r2SCAN predicts that PbSrHf2O6 (space group Pmm2) has a calculated direct gap Eg,dir of 3.954 eV.

PET-OMat-S (machine-learned potential) predicts that ordered MgS0.875Se0.125 (space group P3m1) has a mean atomic volume of 23.6 Å3/atom.

Tersoff (force field) predicts that SiGe (space group P63/mmc) has a wavenumber of the lowest-lying optical phonon at the Brillouin zone centre (negative if imaginary) of 76.73 1/cm.

r2SCAN gives K2Mn4O7 (space group P-31m) a highest spin magnetic moment among all atomic sites of 4.290 μB.

PBEsol predicts that TiP (space group P63/mmc) has a heat of formation of -1.14 eV/atom. In experiments on it, the formation enthalpy is -283 kJ/mol (hexagonal, 298 K).

PBE0@PBE predicts that YIn5N6 (space group P-3m1) has a calculated direct gap Eg,dir of 1.905 eV.

CHGNet 0.3.0 (machine-learned potential) gives Ag2InSbO5 (space group P4mm) (remark: without LO-TO splitting) a top zone-centre optical mode of 747 1/cm.

AM05 predicts that ordered NaTa0.5Nb0.5O3 (space group R3) ((0001)-plane biaxial strain: +1.5%) (remark: doubtful: the k-points may have missed a band edge, or a crossing of bands) has an electron band mass of 2.86 m_0.

PET-OMAD-S (machine-learned potential) gives NbGe2 (space group I4/mmm) a wavenumber of the lowest-lying optical phonon at the Brillouin zone centre (negative if imaginary) of 160.4 1/cm.

PET-OMat-S (machine-learned potential) predicts that Ag3CdNiSe4 (space group P-43m) (uniaxially strained by -0.5% along [001]) has an E_strain of 0.003 meV atom⁻¹ and a uniaxial stress (+ tensile, − compressive) of -0.026 GPa.

r²SCAN+D3(BJ) predicts that ordered Mg0.25Cd0.25Zn0.5O (space group Amm2) ([100] axis strained by +2%, remaining dimensions unchanged) has a calculated direct gap Eg,dir of 1.127 eV.

r2SCAN gives fluorite-type LaH2 a mean atomic volume of 15.1 Å3/atom. In the lab, LaH2 (Fm-3m) shows a volume of 15.00 Å³/atom (diffraction).